Q: What does SevenNet-l3i5 (machine-learned potential) give for TaAg5 in P4/mmm?
A: The V/N is 18.0 A^3/atom.

Q: What does r2SCAN give for Au6TiZr2Hf3 in Cmm2?
A: The mass density is 14.10 g/cm3, the average nearest-neighbor distance ⟨d_NN⟩ is 2.819 Å, the lattice constant a is 4.927 Å, the lattice parameter b is 14.80 Å, the lattice parameter c is 6.291 Å and the average nearest-neighbor distance at the 14-coordinate Au site is 3.100 Å.

Q: What does HSE06 give for YSr2O3 in P-3m1 (P3m1 order with 17% unlike pairs)?
A: The electronic DOS in a window of about ±0.4 eV centered on the Fermi energy is 0.167 states/eV per atom.

Q: What does LDA (VWN) give for LiZrCoSi in F-43m (remark: doubtful)?
A: The CBM effective mass is 2.37 m0.

Task: estimate the PBEsol result for Mn3TaZr2 in P4/mmm.
Answer: V/N 14.9 A^3/atom

Q: What does HSE06+D3(BJ) give for W3NbS4Se4 in P-6m2 (remark: doubtful: it includes the strain energy of another functional's geometry)?
A: The ΔE_f is -0.85 eV per atom.

Task: estimate the SevenNet-0 (machine-learned potential) result for Hg4Mg3Se2Te5 in R3m.
Answer: lowest ω_opt(Γ) (< 0 if imaginary) 13.66 cm^-1

Task: estimate the HSE06+D3 result for Kr in Fm-3m.
Answer: theoretical E_gap 8.65 eV
In the lab, Kr (solid, Fm-3m) shows a band gap of 11.7 eV (20 K, optical absorption).

Q: What does PBEsol give for Cu5Pt4Co3 in P3m1 (-0.75% uniaxial strain along [11-20])?
A: The lattice constant a is 2.636 Å, the lattice parameter c is 25.34 Å, the mass density is 13.95 g/cm3, the average nearest-neighbor distance ⟨d_NN⟩ is 2.514 Å, the shortest Co–neighbor distance in the first coordination shell is 2.382 Å and the d_max from Co to its first coordination shell is 2.636 Å.

Q: What does r²SCAN+SOC give for PtLaMg2 in Cmcm?
A: The theoretical E_gap is 0.00 eV.

Task: estimate the LDA result for PbGeGa2F10 in C2.
Answer: theoretical E_gap 3.67 eV

Q: What does PET-OMat-S (machine-learned potential) give for Nb2Mo3N5 in P-6m2?
A: The V/N is 10.5 A^3/atom.

Q: What does PBEsol give for NiCo in R-3m?
A: The net spin moment is 1.12 Bohr magnetons per atom.
As measured, Co0.5Ni0.5 (alloy, fcc, Fm-3m) has a saturation moment per atom of 1.173 μB (298 K).

Task: estimate the HISS result for FeLuNO in P4/mmm (spins up-down-up-down) (remark: doubtful).
Answer: theoretical E_gap 2.13 eV

Task: estimate the r2SCAN result for Ti4O5 in I4/m (+2% biaxial strain in the (100) plane, other dimensions held).
Answer: electronic DOS in a window of about ±0.2 eV centered on the Fermi energy 0.469 states/eV per atom, elastic strain energy 13.06 meV/atom and mean biaxial stress (tension positive) 9.899 GPa

Task: estimate the PBEsol result for BaNa2SiSe4 in I-42m.
Answer: ΔE_f -1.16 eV per atom

Q: What does PET-OMat-S (machine-learned potential) give for Co4Mn3 in I4mm (remark: without LO-TO splitting)?
A: The top zone-centre optical mode is 275 cm^-1.

Task: estimate the MGGAC result for SnSc3O in Pm-3m.
Answer: theoretical E_gap 0.00 eV

Q: What does PBEsol give for TaZr4C5 in I4/m?
A: The theoretical E_gap is 0.00 eV.

Q: What does HSE06 give for Au3InSbBi in P2_1/m?
A: The electronic DOS in a window of about ±0.4 eV centered on the Fermi energy is 0.290 states/eV per atom.

Task: estimate the HSE06 result for HgSbTe2 in Amm2.
Answer: theoretical E_gap 0.00 eV

Q: What does r2SCAN give for InSb in Pmna (+1.5% uniaxial strain along [001])?
A: The V/N is 28.4 A^3/atom.
In the lab, unstrained InSb (F-43m) shows a volume of 34.12 Å³/atom (diffraction).

Task: estimate the HSE06 result for AlMnNb in P6_3/mmc (spins ferromagnetic).
Answer: net spin moment 0.96 Bohr magnetons per atom

Q: What does PBEsol give for GaIn6As6Sb in R3m (+3.6% biaxial strain in the (0001) plane)?
A: The elastic strain energy is 23.27 meV/atom and the mean biaxial stress (tension positive) is 3.472 GPa.